Computed values

Calculations on the trigonal ordered Cd0.75Hg0.25Te(11-20) surface (P3m1, no. 156) (11.5 Å thick film) with TM yield an IP of 5.28 eV. With PBEsol, we obtain for the tetragonal C2 Mn2 Sr1(100) surface (I4/mmm, no. 139) (5.3 Å thick film) a surface energy γ of 2.07 J/m^2. Calculations on orthorhombic Rb1 Sb1 (P212121, no. 19) with HISS yield a calculated band-gap energy of 1.23 eV. In the lab, it shows a band gap of 0.88 eV. Calculations on monoclinic Ca1 Rb2 Se4 Zn2 (C2/m, no. 12) with HSE06 yield a calculated band-gap energy of 2.76 eV. With r2SCAN+D3(BJ), we obtain for a neutral palladium antisite on the platinum site (Pd_Pt) in orthorhombic Ag1 Mg1 Pd1 Pt1 (Pmmm, no. 47) (32-atom host supercell) a density of states N(E) averaged over approximately EF ± 0.4 eV of 0.351 states/eV per atom. With HSE06, we obtain for Y substituting for Ba (14-fold site) in Ba5Ga5Sn (P-6m2) (1 in 15) a substitution energy E_sub of 0.19 eV. With HSE06, we obtain for a neutral vacant oxygen site (Vac_O) (site 1 of 2) in rhombohedral Ge1 In2 Mg1 O6 (R3, no. 146) (40-atom host supercell) a calculated largest gap near EF of 2.269 eV and a calculated energy gap between occupied and unoccupied states of 2.269 eV. With WC, we obtain for a thin film exposing the (11-20) face of As1 Au1 La1 (slab thickness of about 9 Å, indexed in the ordered cell, Au atoms nearest the surface replaced with Cu) a WF of 2.93 eV. With PBEsol+DMFT, we obtain for a neutral vacant rhodium site (Vac_Rh) in tetragonal In5 Rh1 Sc1 (P4/mmm, no. 123) (28-atom host supercell) a max. long-lived d moment (PM state) of 0.055 Bohr magnetons and a largest unscreened (instantaneous) d-shell local moment of 1.127 Bohr magnetons. With LDA, we obtain for the tetragonal tin monosulfide(100) surface (P4/nmm, no. 129) (10.4 Å thick film) an electron affinity χ of 4.10 eV. Measurements on SnS (orthorhombic (GeS-type, Pnma)) find an electron affinity of 3.78 eV ((100) face, photoemission plus optical absorption). With TASK, we obtain for tetragonal Fe1 Ir2 Ti3 (P4/mmm, no. 123) a density of states N(E) averaged over approximately EF ± 0.2 eV of 0.558 states/eV per atom. Calculations on oxygen replacing fluorine (O_F) (site 3 of 3) in Ruddlesden-Popper K3Ni2F7 (1 out of 14) with PBEsol+DMFT (remark: not the ground state) yield a max. long-lived d moment (PM state) of 1.924 Bohr magnetons and a largest unscreened (instantaneous) d-shell local moment of 1.943 Bohr magnetons. With BLYP, we obtain for the hexagonal tantalum diboride(11-20) surface (4.6 Å thick film) (remark: doubtful) a WF of 4.87 eV. When TaB2 (P6/mmm) is measured, the work function is 4.09 eV (298 K). Calculations on the tetragonal Co1 Fe1 Ni2 Pt4(100) surface (I4/mmm, no. 139) (7.6 Å thick film) with PBEsol yield a magnetic moment per atom of 0.91 μ_B/atom. With PBEsol, we obtain for the orthorhombic Cu2 Ge1 Hg1 S2 Se2(110) surface (Fmm2, no. 42) (5.6 Å thick film) a surface energy γ of 0.42 J/m^2. Calculations on the hexagonal Pd1 Sb1 Sr1(11-20) surface (P-6m2, no. 187) (6.8 Å thick film) with PBEsol yield a surface energy γ of 1.01 J/m^2. With r2SCAN, we obtain for orthorhombic gadolinium aluminate a maximum local spin moment of 6.865 Bohr magnetons. Experiment gives it an ordered moment of 6.1 μB (for Gd, below 0.83 of the Néel temperature, neutron diffraction). With PBEsol, we obtain for platinum replacing copper (Pt_Cu) in chalcopyrite-type CuPN2 (1 out of 8) a net magnetic moment of the simulation cell (spin only) of 0.998 Bohr magnetons and a maximum local spin moment of 0.425 Bohr magnetons. With optB88-vdW, we obtain for Y2Pd6B (P4/mmm) a density of states N(E) averaged over approximately EF ± 0.4 eV of 0.370 states/eV per atom. Calculations on orthorhombic Mo8 Nb1 W3 (Cmmm, no. 65) with MACE-MPA-0 (machine-learned potential) yield a modulus of rigidity (Hill average) of 121.7 GPa, a Hill-averaged Young's modulus of 324.0 GPa and a Poisson's ratio (Voigt–Reuss–Hill average) of 0.331. With PBEsol, we obtain for tetragonal Pd5 Zr3 (P4/mmm, no. 123) a density of states N(E) averaged over approximately EF ± 0.2 eV of 0.541 states/eV per atom, a modulus of rigidity (Hill average) of 55.54 GPa, a Hill-averaged Young's modulus of 150.0 GPa, an elastic stiffness coefficient c11 of 213.9 GPa, an elastic stiffness coefficient c12 of 161.2 GPa and an elastic stiffness coefficient c13 of 117.4 GPa. With PBEsol, we obtain for a neutral Fr vacancy (8-fold site) in Fr2AsP2 (Fmmm) (30-atom cell, from the pure elements) a formation energy of 1.68 eV. With HSE06, we obtain for the (010) surface of Pb3CdSSe3 (Cm) (4.2 Å film) a calculated lowest direct bandgap of 2.571 eV. With PBEsol, we obtain for a neutral vacant cobalt site (Va_Co) (site 6 of 7) in orthorhombic Co13 V3 (Amm2, no. 38) (32-atom host supercell) (remark: doubtful) an avg. 1NN radial relaxation around the defect (+ outward, − inward) of -0.044 Å and a maximum atomic displacement in the host lattice of 0.154 Å. With r2SCAN, we obtain for the cubic Ag1 Pt1 Sc1 Zn1(110) surface (F-43m, no. 216) (4.5 Å thick film) a surface energy γ of 1.14 J/m^2. With HSEsol, we obtain for the (11-20) surface of Pd2AsTe (P-6m2) (9.9 Å film) (remark: doubtful: it includes the strain energy of another functional's geometry) a surface energy γ of 0.60 J/m^2. Calculations on a neutral V-on-Pt antisite (site 2 of 3) in VPt5Ni6 (Immm) (36-atom cell, from the pure elements) with HSE06 (remark: doubtful: it includes the strain energy of another functional's geometry) yield a formation energy of -1.03 eV. With r2SCAN+rVV10, we obtain for zirconium replacing aluminum (Zr_Al) in monoclinic aluminum niobate (1 out of 6) a net magnetic moment of the simulation cell (spin only) of 1 Bohr magnetons and a maximum local spin moment of 0.318 Bohr magnetons. With HSE06, we obtain for As substituting for P in RbK2P (Fm-3m) (1 in 8) a calculated largest gap near EF of 1.594 eV and a calculated energy gap between occupied and unoccupied states of 1.594 eV. Calculations on monoclinic Ba1 Bi4 O12 Sr1 (C2/m, no. 12) with HSE06 (remark: doubtful: it includes the strain energy of another functional's geometry) yield an E_mix (ref. SrBi2O6 and BaBi2O6, both P-31m) of 5.988 meV per atom. Calculations on germanium replacing bismuth (Ge_Bi) in monoclinic Bi1 La1 O4 (P21/c, no. 14) (1 out of 4) with r2SCANh (remark: doubtful) yield a calculated largest gap near EF of 1.961 eV. With r2SCAN, we obtain for a thin film exposing the (001) face of Ba1 Ni1 Si1 (slab thickness of about 8 Å, surface indexed in the ordered cell) a density of states N(E) averaged over approximately EF ± 0.2 eV of 0.743 states/eV per atom.